We ran WC on CaPdP (P6₃/mmc, No. 194) (+2% biaxial (101̄0) strain at constant perpendicular cell length) and found that its DOS within ~0.2 eV of EF is 0.620 states/eV per atom. We ran PET-MAD-S 1.6 (machine-learned potential) on Ba2MgZnAs4 (I-4m2) (remark: without LO-TO splitting) and found that its top zone-centre optical mode is 314 1/cm. When UAs₂ (Pnma, No. 62) ((100)-plane biaxial strain: +3.6%) is calculated with r2SCAN+SOC, the magnetic moment is 0.64 μB per atom. We ran evGW@r2SCAN on NiMoF6 (R-3) and found that its calculated energy band gap is 4.41 eV. We ran r2SCAN on TiMnIrCu (P42/mmc) (remark: doubtful) and found that its magnetic moment is 0.73 μB per atom. We ran BEEF-vdW on C₁₂H₄I₄Se₂S₄ (P1̄, No. 2) (external pressure of 8 GPa) and found that its average volume per atom is 14.5 Å³ per atom. When PuCo₂Si₂ (Fmmm, No. 69) is calculated with PBEsol+SOC, the calculated energy band gap is 0.00 eV. We ran HSE06 on Mg2Hg2S3Te (Pmmm) (remark: doubtful: it includes the strain energy of another functional's geometry) and found that its E_form is -0.63 eV per atom. We ran r2SCAN on AgFe₂SbTe₄ (Aem2, No. 39) ((001)-plane biaxial strain: +1.2%) (remark: doubtful: it relaxed to a cell whose proportions differ from the given one's by over 8%) and found that its calculated energy band gap is 0.00 eV. When Sr₃Sc₂O₆ (I4/mmm, No. 139) is calculated with r2SCAN, the average volume per atom is 15.1 Å³ per atom. We ran r2SCAN on Ba₂AgAuIn (Imm2, No. 44) (uniaxial strain ε = +2.4% along [010]) and found that its DOS within ~0.2 eV of EF is 0.657 states/eV per atom, its strain energy per atom is 1.818 meV per atom and its uniaxial stress (tension positive) is 0.854 GPa. We ran PBEsol on LiScSeTe (R3m) and found that its conduction-band effective mass is 1.46 m_e. When InGaPSb (P2221) is calculated with PBEsol, the calculated energy band gap is 0.00 eV. We ran rVV10 on C11H13ClN2O (P-1) (+1.5% uniaxial strain along [100]) and found that its average volume per atom is 9.5 Å³ per atom. When unstrained C11H13ClN2O (P-1) is measured, the volume is 9.93 Å³/atom (296 K, diffraction). We ran TM on Ag2CeN2 (P-3m1) and found that its DOS within ~0.2 eV of EF is 0.138 states/eV per atom. When CsCaP (P4/nmm, No. 129) is calculated with r2SCAN+D4, the conduction-band effective mass is 0.55 m_e. We ran PBEsol on fluorite CaF₂ ((110)-plane biaxial strain: +3%) and found that its average volume per atom is 13.7 Å³ per atom. When unstrained CaF2 (Fm-3m) is measured, the volume is 13.59 Å³/atom (diffraction). When SrZn₂O₃ (Immm, No. 71) is calculated with PBEsol, the conduction-band effective mass is 0.27 m_e. We ran HISS on TiMoReS₆ (P3m1, No. 156) (external pressure of 2 GPa) and found that its maximum spin magnetic moment on a single atom is 0.623 μ_B. We ran PET-OMat-S+D3(BJ) (machine-learned potential) on InGa₇Se₇S (P3m1, No. 156) (external pressure of 4.5 GPa) and found that its average volume per atom is 22.3 Å³ per atom. When Cd₅HgO₆ (C2/m, No. 12) ((001)-plane biaxial strain: +0.8%) is calculated with HSE06 (remark: doubtful), the calculated energy band gap is 0.22 eV. We ran r2SCAN+rVV10 on Ta₂Pt₂GeSi (Pmc2₁, No. 26) and found that its E_form is -0.62 eV per atom. We ran HSE06 on AgLiIn₂Te₄ (I4̄, No. 82) and found that its calculated energy band gap is 1.63 eV. We ran r2SCAN on a free-standing 2D crystal of NbMoS₄ and found that its E_form is -1.08 eV per atom.